DFT results

At the DFT-r2SCAN level, ReTe₂ (Pa-3) shows a cell volume per atom of 23.2 Å³/atom. At the DFT-r2SCAN level, W₆Mo₃Cr₃C₂N₁₀ (Cm) (remark: doubtful: the cells may be in different spin or electronic states, so their differences needn't come from the stated change) shows a cell volume per atom of 9.6 Å³/atom. At the DFT-HSE06 level, SrPb₂Te₃ (P-3m1) shows a cell volume per atom of 35.8 Å³/atom. At the PET-OMAD-S (machine-learned potential) level, CaAg4ZnGa2 (R-3m) shows a cell volume per atom of 18.3 Å³/atom. At the DFT-PBEsol level, Nb₂CoIr (Pmn2₁) shows a cell volume per atom of 14.9 Å³/atom. At the SevenNet-0 (machine-learned potential) level, Au₃Sb₂ (R-3m) (remark: doubtful: it relaxed to a cell whose proportions differ from the given one's by over 8%) shows a cell volume per atom of 23.0 Å³/atom. At the DFT-HSE06 level, MgAgP (F-43m) shows a cell volume per atom of 19.0 Å³/atom. According to DFT-PBEsol, Ru₂Co₃Ni₂ (R3m) has a cell volume per atom of 11.4 Å³/atom. According to r²SCAN+D3(BJ), Zn₂SiF₈ (C2/m) has a cell volume per atom of 10.7 Å³/atom. At the DFT-r2SCAN level, Co₅Ni₄CuAg₂ (Cm) shows a cell volume per atom of 11.9 Å³/atom. At the EAM (force field) level, FeCo4Ni8 (C2/m) shows a cell volume per atom of 11.0 Å³/atom. According to PET-MAD-S 1.6 (machine-learned potential), TaNb3C2 (Pmn21) has a cell volume per atom of 14.0 Å³/atom. At the DFT-r2SCAN level, TiNbVIr (F-43m) shows a cell volume per atom of 14.9 Å³/atom. According to r²SCAN+D3(BJ)-ATM, chalcopyrite CuBSe₂ has a cell volume per atom of 16.7 Å³/atom. At the DFT-HSE06 level, RbNbAsO5Cl (P4/nmm) shows a cell volume per atom of 19.6 Å³/atom. At the DFT-PBEsol level, RbTlI₂ (R-3m) (remark: doubtful: it relaxed to a cell whose proportions differ from the given one's by over 8%) shows a cell volume per atom of 44.7 Å³/atom. At the DFT-r2SCAN level, ordered Ga₀.₄Al₀.₆P₀.₂Sb₀.₄As₀.₄ (C2) shows a cell volume per atom of 24.7 Å³/atom. According to DFT-r2SCAN, NaLuO₂ (I4₁/amd) has a cell volume per atom of 12.8 Å³/atom. According to DFT-r2SCAN, CaCoF₄ (I4₁/a) has a cell volume per atom of 12.5 Å³/atom. When VIr (Cmmm) is measured, the volume is 13.67 Å³/atom (diffraction). According to DFT-PBEsol, alpha-VIr (Cmmm) has a cell volume per atom of 13.4 Å³/atom. At the MACE-MPA-0+D3(BJ) (machine-learned potential) level, Mg₂BiSbN₄ (Pmn2₁) (remark: doubtful: it relaxed to a cell whose proportions differ from the given one's by over 8%) shows a cell volume per atom of 15.0 Å³/atom. At the PET-OMat-S+D3(BJ) (machine-learned potential) level, Al2Ga2Se4TeS (P1) shows a cell volume per atom of 27.3 Å³/atom. According to SevenNet-0 (machine-learned potential), Sc₃TeSe (P2₁/m) has a cell volume per atom of 22.4 Å³/atom. According to PET-OMat-S (machine-learned potential), Pb2Cd2Sn4Te7S (Cm) has a cell volume per atom of 32.7 Å³/atom.